1. Sc5Ir4Pd (P4/mmm): r2SCAN ratio of absorption cross-section to particle volume for a small sphere suspended in water at wavelengths of 400 to 700 nm 23 μm²/μm³, ratio of absorption cross-section to particle volume for a small sphere suspended in water at wavelengths of 700 to 1350 nm 3.7 μm²/μm³
2. NaCaBeSi2O6F (P212121): r2SCAN volume per atom 11 Å^3/atom [experiment: volume 11.42 Å³/atom (diffraction)]
3. ScHfNiRh (F-43m): r2SCAN Rh 4d orbital occupancy per atom 8.3, Rh 4d-band center vs. E_F (occupied states) -3.30 eV
4. ordered Ga₀.₇₅Al₀.₂₅ (I4/mmm): r2SCAN width of the hyperbolic region 0.00 eV, absorptive part ε_2 of the interband dielectric function averaged from 800 to 2500 nm 83
5. CuTeF6 (C2/c): r²SCAN shifted to the HSE06 gap n(589 nm) at 30° from the a axis 1.79, refractive index at 589 nm in a direction 5° from the b axis 1.94, refractive index at 34° from [001] at a wavelength of 589 nm 1.96
6. Hf5S8 (C2/m): r2SCAN real part of the relative permittivity at 633 nm 0.62, imaginary part of the dielectric function at 633 nm 4.2
7. Ag9Zn2Al (P4/mmm): r2SCAN V_zz(Zn) 0.20 ×10²¹ V/m², EFG asymmetry (Zn) 0.00, magnitude of the Zn quadrupole coupling constant 0.577 MHz, highest-frequency Zn NQR line 0.173 MHz, V_zz(Al) -0.19 ×10²¹ V/m², EFG asymmetry (Al) 0.00
8. MgAu₄ (I4/m): r2SCAN unscreened Drude ħω_p 7.76 eV, lowest principal unscreened plasma frequency 7.63 eV, plasmonic figure of merit −ε′/ε″ at 633 nm 1.8, percentage of solar radiation absorbed by an opaque slab 23 %, luminous transmittance of a 10 nm thick film 42 %, width of the hyperbolic region 0.00 eV
9. Sc₂CoRu₃ (R3̄m): r2SCAN (remark: metallic, and in good metals electrons carry most of the heat) B/G 3.40, v_l 5.63 km/s, shear sound velocity 2.59 km/s, average sound speed v_avg 2.92 km/s, θ_Debye 348 K, minimal lattice thermal conductivity (k_min) 0.97 W/m-K
10. Ca₃Cr₃N₅ (P1̄): r2SCAN G-modulus 43.6 GPa, E-modulus 116 GPa, Poisson's ratio ν 0.33, crystallographic density D_x 3.93 g/cm^3, hydrostatic bulk modulus 111 GPa, elastic anisotropy index Aᵁ 2.0
11. NbVRhPt (Pmmm): r2SCAN modulus of the V atomic spin moment with SO coupling 1.35 μB
12. Fe₃Pd₁₂Zn (P4/mmm): r2SCAN calculated band gap E_g 0.0 eV
13. Sr₅Si₂N₆ (C2/c): r2SCAN stiffness matrix element C46 -9.3 GPa
14. Ni15CuZn4 (P4/mmm): r2SCAN Cu magnetic moment 0.06 μB
15. Sc₄RuIr (P4/mmm): r2SCAN magnetization 0.013 T, spin polarisation P(E_F) -12 %
16. Ba₅Hg₂Sb₄O₂ (C2/m): r²SCAN+rVV10 N(E_F) with SOC 0.09 per eV per atom
17. Ag₅Se₂F₂ (C2/m): r2SCAN perceptual lightness L* 56, colour parameter a* -8, yellowness (b*) -9, chroma in the CIE L*a*b* colour space 12
18. LiAgSnCl₆ (P3̄1c): HSE06 calculated band gap E_g 3.0 eV
19. C₁₂H₁₀AgN₅O₃ (P1̄): r²SCAN+rVV10 volume per atom 10 Å^3/atom
20. CaMgPt₂Si₂ (P3̄m1): r2SCAN nearest-neighbour Pt–Si distance 2.43 Å, nearest-neighbour Mg–Pt distance 2.79 Å, nearest-neighbour Ca–Si distance 3.22 Å
21. NaLi₂CuBr₄ (I4̄2m): r²SCAN + spin-orbit coupling spin-splitting energy ΔE (VB) 0.00 meV, conduction-band spin splitting Δ_c 0.00 meV
22. ScHf₂Zr (R3m): r2SCAN volume per atom 23 Å^3/atom
23. MgNpS₃ (P2₁/m): r²SCAN shifted to the HSE06 gap calculated absorption threshold measured from the band-gap energy 0.10 eV, absorption threshold for vertical transitions at α = 10 μm⁻¹ 1.64 eV, 589 nm absorption coefficient due to k-conserving transitions 15 per μm, ideal solar conversion efficiency of a 0.5 micron thick PV cell without phonon-assisted absorption 29.6 %
24. TlIn(CO₃)₂ (C2/c): r²SCAN + spin-orbit coupling spin-splitting energy ΔE (VB) 0.00 meV, valence-band spin-splitting strength α_v 0.00 eV Å, conduction-band spin splitting Δ_c 0.00 meV, conduction band spin splitting parameter α_c 0.00 eV Å
25. CrCl₃·6H₂O (R3̄c): r²SCAN+U+rVV10 Cr 3d orbital occupancy per atom 4.0, band center ε_3d − E_VBM of occupied Cr states -2.31 eV, O 2p orbital occupancy per atom 5.0, band center ε_2p − E_VBM of occupied O states -4.74 eV, H 1s orbital occupancy per atom 0.4, band center ε_1s − E_VBM of occupied H states -7.16 eV
26. Hf₃Pt₁₂Ga (P4/mmm): r2SCAN absorptive part ε_2 of the interband dielectric function averaged from 800 to 2500 nm 20
27. CuPO₄ (I4̄): r2SCAN average Bader volume per Cu atom 11.1 Å3, average Bader volume per P atom 2.8 Å3, average Bader volume per O atom 14.3 Å3
28. Mg3IrAl3Si2 (P-62m): r2SCAN G-modulus 39.8 GPa, E-modulus 105 GPa, Poisson's ratio ν 0.32, crystallographic density D_x 4.36 g/cm^3, hydrostatic bulk modulus 94.4 GPa, elastic anisotropy index Aᵁ 0.20
29. KCuPuS₃ (Cmcm): r2SCAN m_h* (∥ c) 1.1 m_e, a-axis hole mass m_h,a 4.9 m_e, hole eff. mass (b direction) 16 m_e
30. TaMoSe4 (P-6m2): r²SCAN+rVV10 ħω_p 1.67 eV, rms electron group velocity at E_F 3.09 ×10⁵ m/s, ρ_0 × λ 56.1 ×10⁻¹⁶ Ω m², minimum plasma frequency 0.48 eV, largest intraband plasma frequency 2.02 eV, product of resistivity and electron mean free path along the most favourable axis 38.7 ×10⁻¹⁶ Ω m²
31. Hf₂Zn₃Ga (Pmm2): r2SCAN ⟨q_Bader⟩(Hf) 1.34 e, ⟨q_Bader⟩(Zn) -0.62 e, ⟨q_Bader⟩(Ga) -0.80 e
32. Pd₅Cu₇ (C2/m): r2SCAN unscreened Drude ħω_p 5.73 eV, lowest principal unscreened plasma frequency 5.40 eV, plasmonic figure of merit −ε′/ε″ at 633 nm 0.55, percentage of solar radiation absorbed by an opaque slab 33 %, luminous transmittance of a 10 nm thick film 28 %, width of the hyperbolic region 0.00 eV